First-principles data

rock-salt NaCl
functional: GGA-PBEsol
average volume per atom: 21.8 Å³/atom
experiment: volume 22.43 Å³/atom (diffraction)

Ba2HgO2Br2 [C2/m]
functional: HSE06
average volume per atom: 26.8 Å³/atom

PdFeCu$_3$Ni$_2$ [P1, No. 1]
functional: EAM (force field)
average volume per atom: 12.1 Å³/atom

NiPSe$_3$ [C2/m, No. 12]
functional: r²SCAN+rVV10
remark: not the ground state
average volume per atom: 21.6 Å³/atom

VMoRu [P4/nmm]
functional: GGA-PBEsol
average volume per atom: 13.9 Å³/atom

AgBi$_2$O$_3$F [P2$_1$/m, No. 11]
functional: GGA-PBEsol
average volume per atom: 16.1 Å³/atom

SrAg$_2$S$_2$ [I4/mmm, No. 139]
functional: BEEF-vdW
average volume per atom: 22.4 Å³/atom

AuCu$_3$Al$_2$ [I4$_1$/amd, No. 141]
functional: PET-OMat-S (machine-learned potential)
average volume per atom: 13.8 Å³/atom

AsNbO4 [P-1]
functional: HSE06+D3
average volume per atom: 13.9 Å³/atom

Hf$_3$ZrGaSi [C2, No. 5]
functional: r²SCAN+SOC
average volume per atom: 19.2 Å³/atom

Mn$_2$Fe$_3$Pd [C2/m, No. 12]
functional: MACE-MPA-0 (machine-learned potential)
average volume per atom: 12.4 Å³/atom

HfZrSi$_4$ [P-1, No. 2]
functional: vdW-DF2
average volume per atom: 17.8 Å³/atom

Cu$_2$GeSSe$_2$ [Cm, No. 8]
functional: PET-OMat-S (machine-learned potential)
average volume per atom: 21.1 Å³/atom

GaGeTe3 [P-31m]
functional: rVV10
average volume per atom: 31.0 Å³/atom

Ra2TlTaO6 [Fm-3m]
functional: r²SCAN
average volume per atom: 15.4 Å³/atom

Au$_4$Ag$_3$CdIn [Cm, No. 8]
functional: OFR2
average volume per atom: 17.7 Å³/atom

MgPbSnSe3 [P3m1]
functional: HSE06
average volume per atom: 25.8 Å³/atom

Ba$_4$Zn$_3$AgPb$_4$ [Imm2, No. 44]
functional: SevenNet-l3i5 (machine-learned potential)
average volume per atom: 34.3 Å³/atom

Y$_3$PSb$_2$ [Fmmm, No. 69]
functional: HSE06
average volume per atom: 27.3 Å³/atom

HfPt2O6 [P-31m]
functional: r²SCAN
average volume per atom: 11.4 Å³/atom

Al$_2$S$_3$ [C2/m, No. 12]
functional: MACE-MPA-0+D3(BJ) (machine-learned potential)
average volume per atom: 18.6 Å³/atom

Co3Cu4 [Imm2]
functional: r²SCAN
average volume per atom: 11.2 Å³/atom

CdZn$_2$Se$_3$ [P2$_1$/m, No. 11]
functional: r²SCAN+D4
average volume per atom: 23.6 Å³/atom

K2GeF6 [Fm-3m]
functional: GGA-PBEsol
average volume per atom: 15.4 Å³/atom
experiment: K2GeF6 (P-3m1): volume 14.13 Å³/atom (diffraction)